{"compound": "Mo3Ir", "space_group": "Pm-3n", "system": "Pb substituting for Ir, 12.5% Pb", "method": "OFR2", "near-Fermi-level density of states (DOS, window half-width ≈ 0.4 eV) [states/eV per atom]": 1.036}
{"compound": "(110) orthorhombic Sr2PtH6 surface", "space_group": "#64", "system": "5.1 Å film", "method": "PET-MAD-S 1.6 (machine-learned potential)", "γ_surf [J/m²]": 0.69}
{"compound": "orthorhombic cesium bromodiiodide (CsI2Br)", "space_group": "#62", "system": "(001) slab, 14.5 Å film", "method": "r²SCAN", "IP [eV]": 6.29}
{"compound": "monoclinic ordered Hg0.4Zn0.6Se0.6Te0.4", "space_group": "#8", "system": "point defect Mg_Zn (site 1 of 3), 1 in 9", "method": "HSE06", "remark": "doubtful: it includes the strain energy of another functional's geometry", "substitution energy [eV]": -0.79}
{"compound": "orthorhombic YPd2Ga", "space_group": "#62", "method": "LDA", "remark": "doubtful: it includes the strain energy of another functional's geometry", "heat of formation [eV per atom]": -0.91}
{"compound": "orthorhombic Cd2HgSe2Te", "space_group": "#44", "method": "GGA-PBEsol", "G_VRH [GPa]": 14.37, "Hill-averaged Young's modulus [GPa]": 39.19, "Poisson's ratio (Voigt–Reuss–Hill average)": 0.364, "vL (polycrystal) [km s⁻¹]": 3.211, "transverse elastic wave velocity in the polycrystal [km s⁻¹]": 1.486, "elastic Debye temperature θD [K]": 160.0}
{"compound": "(100) monoclinic Sc2Al3Ge2 surface", "space_group": "#12", "system": "9.6 Å film", "method": "HISS", "computed electronic band gap [eV]": 0.00}
{"compound": "(10-10) hexagonal Ga3Bi surface", "space_group": "#194", "system": "5.7 Å film", "method": "OFR2", "work function Φ [eV]": 4.25}
{"compound": "MoMnIrSi", "space_group": "F-43m", "system": "(110) surface, 8.4 Å film", "method": "GGA-PBEsol", "remark": "doubtful", "computed electronic band gap [eV]": 0.00}
{"compound": "(11-20) rhombohedral Zr3N2 surface", "space_group": "#160", "system": "6.4 Å film", "method": "r2SCAN+SOC", "near-Fermi-level density of states (DOS, window half-width ≈ 0.2 eV) [states/eV per atom]": 0.759}
{"compound": "NiAs-type MgTe", "space_group": "P63/mmc", "system": "Ge substituting for Mg, 1 in 24", "method": "optB88-vdW", "computed widest DOS gap near the Fermi level EF [eV]": 1.117, "computed HOMO-LUMO energy gap ΔEHL [eV]": 1.117, "expt.": "undoped MgTe (F-43m): band gap 3.67 eV (2 K)"}
{"compound": "AgBi2S3Cl", "space_group": "P21/m", "system": "(010) surface, 7.9 Å film", "method": "GGA-PBEsol", "IP [eV]": 5.22}